Computed values

- hexagonal KSrCO3F [P-6m2, hexagonal], in the KCaCO3F lattice: PBE computed band gap 4.50 eV; vs experiment: unstrained KSrCO3F (P-6m2): optical gap = 6.36 eV (single crystal, UV transmission cut-off wavelength)
- WMoN2 [P-3m1]: r²SCAN volume 10.1 Å³ per atom
- orthorhombic TiVO4 [Pmc21, orthorhombic]: MACE-MPA-0 (machine-learned potential) lowest optical phonon at the zone centre (negative if imaginary) 18.31 cm⁻¹
- LiAsZr2O6 [P4/mmm]: AM05 volume 13.4 Å³ per atom
- tetragonal CsCeO2 [P4/mmm, tetragonal]: rSCAN mean Fermi velocity 1.313 10⁵ m/s, largest spin moment on one atom 0.515 μB
- CaCo4O8 [R-3m]: PBEsol lattice constant a 5.577 Å, lattice constant c 16.16 Å, density 4.622 g/cm³, mean distance to the nearest neighbour 1.907 Å
- rhombohedral YIn3N4 [R-3m, rhombohedral]: PBEsol (remark: doubtful: it includes the strain energy of another functional's geometry) formation energy -0.54 eV per atom
- orthorhombic Ga2AlAs3 [Imm2, orthorhombic], biaxially strained by +0.8% in the (001) plane: HSEsol computed smallest direct gap 1.541 eV